Computed values

Crystal & Symmetry & Case & Functional & Calculated band gap [eV] & lab value \\
\hline
hexagonal LaFe3Si2 & #191 & biaxial ε∥ = +2.4%, (0001) plane & DFT-PBE & 0.00 & - \\
monoclinic Sn2Ge3SiN8 & #8 & [001] axis strained uniaxially by -2.4% & DFT (r2SCAN) & 1.67 & - \\
ZrSi2GeO8 & P-1 & - & PBE0 & 5.20 & - \\
orthorhombic Ge2N2O & #36 & - & vdW-DF-C09 & 2.51 & - \\
cubic K2PtBr6 & - & shear strain of +1.2% between the [110] and [001] directions & PBE0@PBE & 2.78 & - \\
PbZnSeTe & R3m & on the lattice of CdZnSeTe & DFT-PBE & 0.41 & - \\
triclinic Li2ZnSnH8 & #2 & at 5 GPa & PBE0 & 3.09 & - \\
4H-SiC & #186 & biaxial ε∥ = -1%, (10-10) plane & HSE06@PBE & 3.15 & unstrained SiC (4H, P63mc): band gap = 3.26 eV (indirect) \\
orthorhombic In2GaAl2As5 & #44 & - & WC & 0.49 & - \\
HfSnS4 & P-3m1 & on the lattice of HfSnSe4 & rev-vdW-DF2 & 0.98 & - \\
cubic perovskite CsCdF3 & - & - & hybrid DFT (HSE06) & 5.44 & - \\
tetragonal Ba4PbTi5O15 & #123 & biaxial ε∥ = +1.5%, (001) plane & DFT-PBEsol & 1.63 & - \\
rhombohedral TiCoNiSi3 & #160 & (0001)-plane biaxial strain: +2%, cell clamped out of plane & revPBE & 0.00 & - \\
cubic BaSrHfNbO6 & #216 & - & SCAN & 0.00 & - \\
monoclinic La2Cl3Br3 & #6 & - & DFT-PBE & 3.19 & - \\
trigonal GaAl2N3 & #156 & biaxial ε∥ = +0.5%, (0001) plane & PBE0@PBE & 4.94 & GaAl2N3 (alloy, P63mc): band gap = 4.87 eV (film, optical transmittance and reflectance) \\